Rb4Cd4O2Se3S in P1 by MACE-MPA-0 (machine-learned potential) -> transverse sound velocity v$_t$ of the polycrystalline aggregate 1.582 km s⁻¹, elastic Debye temperature θ$_D$ 173.1 K
Co$_5$Cu$_2$ in R$\bar{3}$m, (11$\bar{2}$0)-oriented surface, t$_{film}$ = 6.2 Å by SevenNet-l3i5 (machine-learned potential) -> γ$_{surf}$ 2.54 J/m^2
Na$_3$Sr$_3$Sb$_2$Bi in P$\bar{6}$2m by HSE06 -> ΔE$_f$ -0.93 eV per atom
TaMoS$_3$Se in Cm, substitutional Cl impurity at the S site (Cl$_\text{S}$) (site 1 of 3), 1 of 18 replaced by HSE06+D3(BJ) -> N(E) within ~0.4 eV of E$_F$ 0.331 states/eV per atom
In3NAsSb in Cm, (010) surface, 6.1 Å film by PBEsol -> γ$_{surf}$ 0.54 J/m^2
CaSc$_4$Se$_5$ in C2/m, neutral antisite Ca on the Sc sublattice (Ca$_\text{Sc}$) (site 1 of 2), 30 atoms per supercell by PBEsol -> mean outward displacement of first-shell atoms from the defect site 0.083 Å, displacement d$_{max}$ of the most displaced host atom 0.130 Å
chalcopyrite magnesium silicon phosphide, substitutional Mo impurity at the Si site (Mo$_\text{Si}$), 1 of 16 replaced by PBEsol+DMFT -> maximum long-time d-shell magnetic moment in the paramagnetic phase 1.692 μB, highest instantaneous on-site magnetic moment of the d electrons 2.269 μB
Ti₂PtAgAl₂ in P6̄m2, no. 187 by HSE03 -> computed bandgap energy 0.00 eV
Pd$_5$Au$_2$Te in I4/mmm by PBEsol -> lowest zone-center optical phonon frequency (negative if imaginary) 73.56 cm⁻¹
HgZn$_4$S$_3$Te$_2$ in Cm, neutral Zn vacancy (V$_\text{Zn}$) (next to 4 S), 30-atom supercell, referenced to the pure elements by AM05 (remark: doubtful: it includes the strain energy of another functional's geometry) -> E$_f$ 2.94 eV
Rb$_2$AcOsO$_6$ in Fm$\bar{3}$m, substitutional Ba impurity at the Rb site (Ba$_\text{Rb}$), 1 of 8 replaced by SCAN+rVV10 (remark: doubtful: it includes the strain energy of another functional's geometry) -> ΔE$_{sub}$ -2.97 eV
ScRh$_4$ in I4/m, (110)-oriented surface, t$_{film}$ = 8.6 Å by HSE06 -> work function 4.67 eV
CoNi$_2$Ga$_6$ in P$\bar{3}$m1, neutral He at an interstitial site (He$_\text{i}$), 36-atom supercell, referenced to the pure elements by PET-OMat-S (machine-learned potential) (remark: doubtful: the cell's symmetry or starting geometry may have kept it from a lower structure) -> E$_f$ 18.26 eV
Ba$_5$In$_2$Sn in Fmmm, neutral antisite In on the Sn sublattice (In$_\text{Sn}$), 32 atoms per supercell by r2SCAN -> mean outward displacement of first-shell atoms from the defect site 0.029 Å, displacement d$_{max}$ of the most displaced host atom 0.381 Å
Mn$_2$CoAl in F$\bar{4}$3m by optB88-vdW (remark: doubtful: the moment doesn't fit the electron count, so bands are partly filled on this k-mesh) -> largest local spin magnetic moment μ$_{spin}$ 2.846 μB
Ba$_2$HgPSb in P2$_1$/m by HSE06 -> shortest interatomic distance 2.478 Å
Ta5W2VC8 in Cm by rMS-RPBEl -> N(E) within ~0.4 eV of E$_F$ 0.343 states/eV per atom
PtBiAs in P2$_1$3 by TPSS -> index of refraction n for 193 nm light 1.252, 193 nm extinction coefficient 2.276
CaLa$_2$Bi$_9$ in P4/mmm, neutral B at an interstitial site (B$_\text{i}$), 24-atom supercell, referenced to the pure elements by BEEF-vdW (remark: doubtful: it includes the strain energy of another functional's geometry) -> E$_f$ 2.52 eV
westerveldite (iron arsenide) by PBEsol (remark: not the ground state) -> cell length a 5.332 Å, unit-cell edge length b 3.251 Å, c-axis length 5.911 Å, density 8.478 g cm⁻³, nearest-neighbor distance averaged over all atoms 2.291 Å, shortest interatomic distance 2.291 Å [experiment: a = 5.439, b = 3.373, c = 6.028 Å (diffraction, on the paper's own axes), density 7.86 g/cm³]
AgAl$_5$Se$_8$ in P$\bar{4}$2m by r2SCAN -> ΔE$_f$ -0.92 eV per atom
NbFe$_2$In in Fm$\bar{3}$m, neutral antisite In on the Nb sublattice (In$_\text{Nb}$), 32-atom supercell, referenced to the pure elements by OFR2 (remark: doubtful: it includes the strain energy of another functional's geometry) -> E$_f$ 1.91 eV
TiAuIn2 in P4/mmm, Ag substituting for In, 1 in 16 by HSE06 -> N(E) within ~0.4 eV of E$_F$ 0.475 states/eV per atom
CdBr2 in P63mc, sheet, 2 layers by HSE06+D3 -> cleavage energy E$_{cl}$ 0.15 J/m^2
OsBr$_4$ (osmium tetrabromide) in Cmmm, substitutional Sb impurity at the Os site (Sb$_\text{Os}$), 1 of 6 replaced by SevenNet-l3i5 (machine-learned potential) (remark: doubtful: it includes the strain energy of another functional's geometry) -> ΔE$_{sub}$ -1.64 eV
Al$_3$PAs$_2$ in I$\bar{4}$m2, (100)-oriented surface, t$_{film}$ = 7.9 Å by LDA -> computed bandgap energy 1.08 eV
PbClI in P3m1, sheet, 3 layers by rev-vdW-DF2 -> cleavage energy E$_{cl}$ 0.19 J/m^2
Cd2HgSSe2 in I-4m2 by SCAN -> hole effective mass m$_h$* harmonically averaged over directions 0.115 mₑ
HfTiIr$_2$Co$_2$Zn$_2$ in P$\bar{4}$m2, neutral antisite Zn on the Hf sublattice (Zn$_\text{Hf}$), 32 atoms per supercell by BEEF-vdW (remark: doubtful: the average over energy may be far from the value at the Fermi level itself, and can even change the other way) -> N(E) within ~0.4 eV of E$_F$ 0.435 states/eV per atom
SrMg2Zn9 in C2/m, neutral Zn vacancy (site 2 of 3), 36-atom cell, from the pure elements by r2SCAN -> E$_f$ 0.39 eV
CuI$_3$ in P$\bar{1}$, neutral I vacancy (V$_\text{I}$) (site 1 of 3), 32 atoms per supercell by r²SCAN+D3(BJ)-ATM -> N(E) within ~0.4 eV of E$_F$ 0.562 states/eV per atom
TiRhP in P$\bar{6}$2m by PBEsol -> bulk modulus B$_0$ 225 GPa